First-principles data

Calculations on hexagonal Al₃CuY₃Ge₂ (P6̄2m) with AM05 yield a volume of 19.1 Å³/atom.
Calculations on CsCl-type CsI (Pm3̄m) with LDA yield a volume of 42.9 Å³/atom. Measurements on it find a volume of 47.62 Å³/atom (diffraction).
Calculations on hexagonal SrTe (P6₃/mmc) (6 GPa) with LDA yield a volume of 31.3 Å³/atom.
With PET-OMat-S+D3(BJ) (machine-learned potential), we obtain for monoclinic ordered Sc₀.₂₅Al₀.₇₅N (Pm) ((100) plane strained biaxially by +3%) a volume of 11.6 Å³/atom.
Calculations on In2Al3P2Sb3 (R3m) with r2SCAN+SOC yield a volume of 27.8 Å³/atom.
With r2SCAN+D3(BJ), we obtain for orthorhombic LuYCsF₇ (Amm2) a volume of 17.1 Å³/atom.
With PET-OMat-S (machine-learned potential), we obtain for orthorhombic CuRhMo (Imm2) a volume of 13.8 Å³/atom.
With r2SCAN, we obtain for Ta2Nb2VN5 (P-6m2) a volume of 10.4 Å³/atom.
With r2SCAN, we obtain for trigonal YLaO₃ (P3̄m1) (5 GPa) a volume of 14.4 Å³/atom.
With PBEsol, we obtain for tetragonal AgAuMg₂ (I4̄m2) a volume of 17.3 Å³/atom.
With PET-OMat-S (machine-learned potential), we obtain for cubic ZnZr₃ (Pm3̄m) a volume of 20.6 Å³/atom.
Calculations on cubic FeSi₂ (Fm3̄m) with WC yield a volume of 12.9 Å³/atom. As measured, FeSi2 (P4/mmm) has a volume of 12.47 Å³/atom (diffraction).
With PBEsol, we obtain for monoclinic SnCdNa₂Se₂S₂ (C2) a volume of 27.9 Å³/atom.
With BEEF-vdW, we obtain for orthorhombic InKSe (Cmcm) a volume of 34.0 Å³/atom.
With HSE06, we obtain for orthorhombic Zr₂VCN₂ (Imm2) a volume of 11.1 Å³/atom.
Calculations on trigonal ordered Ta₀.₅Nb₀.₅SiC₂ (P3m1) with revTPSS yield a volume of 12.3 Å³/atom.